Within r²SCAN+U, Co3O8Yb2 in #5 is found to have an Yb-site μ_spin magnitude (incl. SOC) of 0.86 μB and a net spin moment μS from a spin-orbit calculation of 2.82 μB per formula unit.
Within r²SCAN, Eu2InPd2 in #15 is found to have a shortest Pd–Pd distance of 2.72 Å, a nearest-neighbour bond length d(Pd–In) of 2.75 Å and a nearest-neighbour bond length d(Eu–Pd) of 3.11 Å.
Au2Cs3H6K in #164 was studied in r²SCAN+rVV10, where its average net Bader charge per Cs atom equals 0.77 e, its average net Bader charge per K atom equals 0.79 e, its average net Bader charge per Au atom equals -0.35 e and its average net Bader charge per H atom equals -0.40 e.
CrLi4O6Os in #5 was studied in r²SCAN+U, where its hole effective mass along the a axis equals 6.0 m_e, its m*h,b equals 9.2 m_e and its out-of-plane hole effective mass (⊥ ab) equals 22 m_e.
Mg4Pt7Si6 in #229 was studied in r²SCAN, where its density of states at the Fermi level equals 0.13 per eV per atom.
Within r²SCAN, RhScTi in #129 is found to have a Vzz(Sc) of 0.97 ×10²¹ V/m², an asymmetry parameter η of the Sc EFG tensor of 0.00, a Sc quadrupolar coupling magnitude of 5.15 MHz, a highest NQR transition frequency for Sc of 1.10 MHz, a Vzz(Ti) of 0.90 ×10²¹ V/m² and an asymmetry parameter η of the Ti EFG tensor of 0.00.
Ag6Al in #139 was studied in r²SCAN, where its V/N equals 17.0 Å^3/atom.
Rb2HgSe2 in Ibam was studied in r²SCAN+rVV10, where its elastic constant C44 equals 3.1 GPa, its elastic constant C55 equals 7.7 GPa and its elastic constant C66 equals 6.6 GPa.
Ba4CaZr5O15 in P4/m was studied in r²SCAN, where its energy spacing of the two uppermost valence bands equals 0.00 eV.
Ba2O5Sb2 in #62 was studied in HSE, where its calculated minimum vertical gap between the valence and conduction bands equals 3.39 eV, its calculated band gap with SOC equals 3.38 eV and its calculated smallest direct gap including spin–orbit coupling (SOC) equals 3.39 eV.
Ca3BiBr3 in Pm-3m was studied in r²SCAN+rVV10, where its energy spacing of the two uppermost valence bands equals 0.00 eV.
Within r²SCAN, Mg2Pd9W in #123 is found to have a bulk modulus B of 163 GPa.
Ba2CaWO6 in C2/m was studied in HSE, where its calculated minimum vertical gap between the valence and conduction bands equals 4.36 eV, its calculated band gap with SOC equals 4.34 eV and its calculated smallest direct gap including spin–orbit coupling (SOC) equals 4.35 eV. As measured, Ba2CaWO6 (I4/m) has a band gap of 3.6 eV (powder, diffuse reflectance).
CrHfLiSe4 in #10 was studied in r²SCAN, where its hole effective mass at 2° from the normal to the bc plane equals 0.25 m_e, its m*h,b equals 0.57 m_e and its hole band mass in a direction inclined at 2° to [001] equals 7.8 m_e.
Pt5Sn in #155 was studied in r²SCAN, where its unscreened Drude plasma energy equals 4.96 eV, its lowest unscreened intraband plasma energy over electric-field directions equals 4.20 eV, its energy of the lowest-lying plasmon equals 22.47 eV, its plasmonic figure of merit −ε′/ε″ at 633 nm equals 0.46, its solar absorptance of an opaque sample equals 34 % and its T_vis of a 10 nm film equals 24 %.
Within r²SCAN+rVV10, NaNpRb2Se4 in #10 is found to have an energy above the ground-state hull of 77 meV atom⁻¹, a cohesive energy Ec of 3.71 eV/atom, a theoretical density of 5.06 g/cm^3 and a SOC-corrected formation energy of -1.407 eV/atom.
Within r²SCAN, Ta2Ru3Pt2 in C2/m is found to have an average net Bader charge per Ta atom of 1.49 e, an average net Bader charge per Ru atom of -0.36 e and an average net Bader charge per Pt atom of -0.96 e.
Within r²SCAN+rVV10, C4H6FN3Zn in I-42d is found to have a nearest-neighbour bond length d(C–H) of 1.09 Å, a nearest-neighbour bond length d(C–N) of 1.32 Å and a nearest-neighbour bond length d(Zn–F) of 1.99 Å.
Ti4C3N in Pm-3m was studied in r²SCAN, where its density of states at the Fermi level equals 0.21 per eV per atom.
Br2GeLi6O4 in #216 was studied in r²SCAN shifted to the HSE06 gap, where its long-wavelength limit of the optical refractive index n∞ equals 1.70, its optical dielectric constant equals 2.90, its index of refraction at 589 nm equals 1.73, its νd equals 44, its direct absorption edge (α = 1 μm⁻¹) equals 5.79 eV and its calculated absorption edge offset above Eg equals 0.01 eV.
Within r²SCAN+rVV10, C13H22O in P-1 is found to have an electron effective mass at 8° from the b axis of 4.4 m_e, an effective mass of electrons at an angle of 15° to [10−1] of 6.9 m_e and an electron effective mass at 25° from the a axis of 12 m_e.
LuB2C in Pbam was studied in r²SCAN, where its ε1 at 633 nm equals -0.30 and its ε2 at 633 nm equals 9.1.
Ag2CuY4Zn in #166 was studied in r²SCAN, where its elastic constant C11 equals 118 GPa, its elastic constant C12 equals 50.6 GPa, its elastic constant C13 equals 45.2 GPa, its elastic constant C33 equals 123 GPa, its elastic constant C44 equals 30.5 GPa and its elastic constant C14 equals -4.2 GPa.
The 237Np Mössbauer parameters of CeNpS4 in #123 was studied in r²SCAN, where its isomer shift at Np nuclei (NpAl2 standard) equals 3 mm/s.
P7Pd9Ti5 in #38 was studied in r²SCAN, where its ωp equals 1.36 eV, its √⟨v_F²⟩ equals 1.56 ×10⁵ m/s, its interconnect figure of merit ρλ equals 48.1 ×10⁻¹⁶ Ω m², its ħω_p,min equals 0.93 eV, its largest principal plasma frequency equals 1.56 eV and its figure of merit ρλ along the optimal transport axis equals 38.7 ×10⁻¹⁶ Ω m².
Fe2Pd3Pt2 in C2/m was studied in r²SCAN, where its volume scaling exponent of the magnetic moment equals 0.15 and its bulk modulus of elasticity equals 195 GPa.
Within r²SCAN, O6WY2 in #13 is found to have a me* of 5.70 m_e.
Within r²SCAN+rVV10, Cs2NbRbTe4 in #121 is found to have a rate of change of the band gap with pressure of -57.4 meV/GPa, a calculated ∂Eg/∂(ln V) of 0.73 eV, a calculated direct band gap deformation potential ∂Eg,dir/∂ln V of 0.73 eV and a bulk modulus of elasticity of 12.8 GPa.
BaLa3Mn4O10 in #9 was studied in r²SCAN+U, where its average net Bader charge per Ba atom equals 1.54 e, its average net Bader charge per La atom equals 2.11 e, its average net Bader charge per Mn atom equals 1.52 e and its average net Bader charge per O atom equals -1.39 e.
Within r²SCAN, Ba3C8O16Sr in #1 is found to have an elastic constant C45 of -1.0 GPa, an elastic constant C46 of -1.0 GPa and an elastic constant C56 of -11.3 GPa.
LaZrF7 in P21 was studied in r²SCAN, where its Pugh's ductility index (B/G) equals 1.89, its longitudinal sound velocity vL equals 4.35 km s⁻¹, its shear wave velocity equals 2.42 km s⁻¹, its Debye velocity equals 2.70 km s⁻¹, its θ_Debye equals 310 K and its κph,min equals 0.76 W/(m K).
LaN2Ti in #59 was studied in r²SCAN, where its spectral width of the hyperbolic regime equals 0.00 eV and its mean interband ε″ (800–2500 nm) equals 14.